With HSE06 hybrid DFT, we obtain for Cs4Mg2SnSi (Amm2) a calculated band gap of 0.67 eV.

Calculations on Ti$_9$O$_{17}$ (P$\bar{1}$, #2) (-2% (010) biaxial strain) with HSE06 hybrid DFT (remark: doubtful: the cell isn't fully relaxed) yield an average DOS within approximately ±0.4 eV of the Fermi level of 0.272 states/eV per atom, a strain energy of 9.348 meV atom⁻¹ and a mean in-plane normal stress in the tension-positive convention of -6.220 GPa.

Calculations on Co3PtPdNi7 (Pmmm) with SevenNet-l3i5 (machine-learned potential) (remark: without LO-TO splitting) yield an ω$_{max}$(Γ) of 301 cm⁻¹.

Calculations on CrAg$_3$Te$_4$ (Imm2, #44) with GGA-PBEsol yield a cell volume per atom of 27.3 Å³ per atom.

With TASK, we obtain for CaPb$_2$Te$_3$ (Immm, #71) (+1% strain applied along the [010] axis) a directional harmonic mean hole mass ⟨1/m$_h$*⟩⁻¹ of 0.208 m0.

With CHGNet 0.3.0 (machine-learned potential), we obtain for UGe$_3$ (Pm$\bar{3}$m, #221) a cell volume per atom of 18.8 Å³ per atom. In the lab, UGe3 (Pm-3m) shows a volume of 18.60 Å³/atom (diffraction).

Calculations on Fe4CoPt3B4 (Amm2) with SOGGA (remark: doubtful: it includes the strain energy of another functional's geometry) yield a formation enthalpy of -0.20 eV per atom.

With HSE06 hybrid DFT, we obtain for U$_2$Nb (I4/mmm, #139) an average DOS within approximately ±0.2 eV of the Fermi level of 1.535 states/eV per atom and a ⟨v$_F$⟩ of 2.941 10⁵ m/s.

Calculations on Nb5Mn (P4/mmm) with PET-OMat-S (machine-learned potential) yield a cell volume per atom of 17.1 Å³ per atom.

Calculations on WFe$_2$Pt (I$\bar{4}$m2, #119) with r2SCAN meta-GGA (remark: doubtful) yield a cell volume per atom of 13.5 Å³ per atom.

Calculations on Sr$_3$Ta$_2$O$_8$ (R$\bar{3}$m, #166) (+2% strain applied along the [1$\bar{1}$00] axis) with r2SCAN meta-GGA (remark: doubtful: the cells may differ in a second way, such as a distortion that only some of them made, so their differences needn't come from the stated change) yield a calculated minimum direct energy gap of 4.916 eV.

With HSE06 hybrid DFT, we obtain for Hf$_5$ZrSe$_3$ (R3, #146) (in the Hf$_5$ZrS$_3$ lattice) a calculated band gap of 0.00 eV.

Calculations on YBiO$_2$Se (Cmcm, #63) (+2.4% (100) biaxial strain) with GGA-PBEsol yield a calculated band gap of 1.33 eV.

With SCAN, we obtain for CaNiSi2 (P63/mmc) (remark: doubtful: it includes the strain energy of another functional's geometry) a total energy with respect to the Cmcm structure of 26.46 meV atom⁻¹.

With r2SCAN+D4, we obtain for hexagonal close-packed Ar (remark: doubtful) a directional harmonic mean hole mass ⟨1/m$_h$*⟩⁻¹ of 2.845 m0.

With BEEF-vdW, we obtain for NaIn$_3$As$_2$S$_2$ (P$\bar{4}$m2, #115) a ν (Hill average) of 0.306, a longitudinal acoustic velocity (polycrystalline average) of 3.858 km s⁻¹, a S-wave velocity of the polycrystalline material of 2.039 km s⁻¹ and a Θ$_D$ (elastic) of 220.6 K.

With r2SCAN meta-GGA, we obtain for Hg3Zn2CdSe3Te3 (Cm) a formation enthalpy of -0.42 eV per atom.

With GGA-PBEsol, we obtain for NiTi$_2$Ge$_2$ (C2/m, #12) an average DOS within approximately ±0.2 eV of the Fermi level of 0.669 states/eV per atom.

With r2SCAN meta-GGA, we obtain for Ca2SnO4 (Pbam) a CBM effective mass of 0.38 m0.

Calculations on W$_3$CrO$_{12}$ (Cm, #8) (at 15 GPa) with r2SCAN meta-GGA yield a cell volume per atom of 12.7 Å³ per atom.

Calculations on La$_3$TiO (Pm$\bar{3}$m, #221) with SevenNet-0 (machine-learned potential) yield a ν (Hill average) of 0.380, a longitudinal acoustic velocity (polycrystalline average) of 3.433 km s⁻¹, a S-wave velocity of the polycrystalline material of 1.513 km s⁻¹ and a Θ$_D$ (elastic) of 169.3 K.

With HSE12, we obtain for Sr$_2$AlNbO$_6$ (P4/mmm, #123) (uniaxial ε_[001] = +2%, ε$_⊥$ = 0) a calculated band gap of 2.34 eV.

Calculations on NbV$_4$Rh$_5$ (P4/mmm, #123) with WC yield an average DOS within approximately ±0.2 eV of the Fermi level of 1.087 states/eV per atom.

Calculations on AgCu$_2$PSe$_4$ (I$\bar{4}$2m, #121) with SCAN0 yield a cell volume per atom of 21.5 Å³ per atom.